Computed values

Compound & Space group & System & measured & Functional & Result \\
\hline
MgTi$_{2}$Ga$_{2}$ & P4/mbm, no. 127 & (100) facet, 10.4 Å thick film & - & r2SCAN+rVV10 & density of states within about 0.2 eV of the Fermi level 0.808 states/eV per atom \\
Ni6SbTe2 & I4mm & Se substituting for Te (8-fold site), 1 in 8 & - & HSE & density of states within about 0.4 eV of the Fermi level 0.415 states/eV per atom \\
Mo$_{5}$Ir$_{4}$Rh & P4/mmm, no. 123 & (110) facet, 7.7 Å thick film & - & BEEF-vdW & density of states within about 0.2 eV of the Fermi level 1.039 states/eV per atom \\
Nb$_{4}$InC$_{2}$Se & P-6m2, no. 187 & - & - & PET-OMAD-S (machine-learned potential) & shear modulus (Hill average) 86.97 GPa; Young's modulus (Hill average) 220.7 GPa; elastic constant C11 264.6 GPa; elastic constant C12 83.76 GPa; elastic constant C13 121.2 GPa; elastic constant C33 251.8 GPa \\
In$_{2}$GaTe$_{3}$ & C2/m, no. 12 & - & - & GGA-PBEsol & volume 27.5 Å³/atom \\
Ag$_{2}$CuAl$_{2}$ & Imm2, no. 44 & (010) facet, 7.5 Å thick film & - & r²SCAN & density of states within about 0.2 eV of the Fermi level 0.409 states/eV per atom \\
Sr2Cu2ZnO2Se2 & I4/mmm & (100) surface, 4.0 Å film & - & r2SCAN+D3(BJ)-ATM & surface energy 0.97 J/m2 \\
orthorhombic perovskite lanthanum scandate & - & - & band gap 6.0 eV (onset of optical conductivity) & B1WC & calculated widest gap near the Fermi level 5.608 eV; calculated gap between filled and empty levels 5.608 eV \\
ZrSHBr & - & V$_{\mathrm{Br}}^{×}$ in a sheet, supercell of 48 atoms & - & r²SCAN & height between the outermost atoms 3.624 Å; mean outward shift of the defect site's first shell of neighbours -0.028 Å; largest shift of a host atom 0.124 Å \\
CsMgInAs2 & C2/m & (010) surface, 8.8 Å film & - & GGA-PBEsol & calculated band gap 0.62 eV \\
Ba$_{2}$CaS$_{3}$ & Immm, no. 71 & (001) facet, 13.0 Å thick film & - & HSE & calculated smallest direct gap 3.049 eV \\
AlTe & Fm-3m & - & - & HSE & volume 24.4 Å³/atom \\